NiHf15O32 (space group P1, No. 1), (-311) surface plane, spin-restricted | r2SCAN | surface energy: 1.3 J/m²
SiS2 (space group P-31c) | r2SCAN+D4 | volume: 19 Å³ per atom; vs experiment: SiS2 (I-42d): volume = 21.34 Å³/atom (diffraction)
hexagonal yttrium disilicide, (11-20) surface plane | LDA | work function: 4.0 eV; vs experiment: YSi2 (phase not stated): work function = 3.48 eV (thermionic emission)
Ca11CdW2O12F12 (space group P1, No. 1) | r2SCAN+rVV10 | shear modulus: 49 GPa | Young's modulus: 128 GPa
ZnGeO3 (space group C2/c) | HSEsol | computed least direct gap: 4.09 eV | density: 5.65 g/cm³ | energy above competing phases: 55 meV/atom
YAlSi (space group I41md, No. 109) | r2SCAN | density: 3.93 g/cm³ | energy above competing phases: -11 meV/atom | cohesive energy: 4.80 eV/atom | states at Fermi level: 0.07 per eV per atom
Sc2Al2C3 (space group R-3m, No. 166) | HSE06 | computed band gap: 0.6 eV
CsC6 (space group P6/mmm, No. 191) | r2SCAN | magnetic moment: 0.0 μB per atom
Sc2Mg7 (space group R3m, No. 160) | r2SCAN | formation energy: 0.0 eV per atom
RuTeSe (space group P213) | HSE06 | computed band gap: 1.2 eV
Ca3ZnMnO6 (space group R-3c, No. 167) | HSE06 | computed band gap: 4.3 eV
Ba2SrLa2Cu2Ti3O15 (space group Pc, No. 7) | r2SCAN+U | density: 6.23 g/cm³ | energy above competing phases: 15 meV/atom | states at Fermi level: 0.04 per eV per atom
BaMo6O12 (space group I4/m) | HSE06 | computed band gap: 1.5 eV
Y3PdAu (space group R3, No. 146) | r2SCAN | computed band gap: 0.0 eV
BaLaHf2N4 (space group P4/nmm, No. 129), (001) surface plane | r2SCAN | surface energy: 0.4 J/m²
Mo5SiAs2 (space group I4/mcm, No. 140), (101) surface plane | r2SCAN | surface energy: 1.4 J/m²
Hg2InNbO6 (space group R-3, No. 148) | r2SCAN | volume: 13 Å³ per atom
Sc3Hf4Co6 (space group P4/m, No. 83) | r2SCAN | density: 9.41 g/cm³ | energy above competing phases: 58 meV/atom | cohesive energy: 5.38 eV/atom | states at Fermi level: 0.41 per eV per atom
2H-molybdenum diselenide | HSE06 | computed least direct gap: 1.87 eV | computed band gap with spin-orbit coupling: 1.47 eV; vs experiment: smallest direct gap = 1.57 eV (300 K, A exciton transition energy, exciton binding not added), band gap = 1.1 eV (2H, indirect, bulk)
Gd15CuSi8O40 (space group P1, No. 1) | r2SCAN | computed band gap: 1.1 eV
Ir2Si (space group P-3m1, No. 164) | r2SCAN+rVV10 | shear modulus: 163 GPa | Young's modulus: 412 GPa
ordered AlAs0.5P0.5 (space group I-42d, No. 122) | r2SCAN+rVV10 | magnetic moment: 0.0 μB per atom
LiCo2Ni (space group Immm, No. 71) | r2SCAN | formation energy: 0.1 eV per atom
TiIrO4 (space group Cmmm, No. 65) | r2SCAN | formation energy: -2.1 eV per atom
ordered MgSe0.2S0.8 (space group R3m, No. 160) | r2SCAN | bulk modulus: 76 GPa
Ca2OSe (space group Pmmm, No. 47) | the study of doping limits (r2SCAN, against HSE06's band edges) | p-type doping limit above the valence-band top: -0.60 eV | n-type doping limit below the conduction-band bottom: -0.89 eV
Ag11AuV12F72 (space group P2/m, No. 10) | HSE06 | computed band gap: 1.7 eV
Ba3Cu2Sc2O5Te2 (space group I4/mmm) | HSE06 | formation energy: -2.5 eV per atom
NaLuCl4 (space group Pbcn, No. 60) | r2SCAN | density: 3.37 g/cm³ | energy above competing phases: 6 meV/atom | cohesive energy: 4.18 eV/atom
Ba4SrH4(CN2)3 (space group P4/mbm, No. 127) | HSEsol | volume: 17 Å³ per atom
Li4Ca4Si2S5 (space group P-3m1, No. 164) | r2SCAN | formation energy: -1.6 eV per atom
Nb3Al2C (space group P4132, No. 213), (111) surface plane | r2SCAN | surface energy: 2.5 J/m²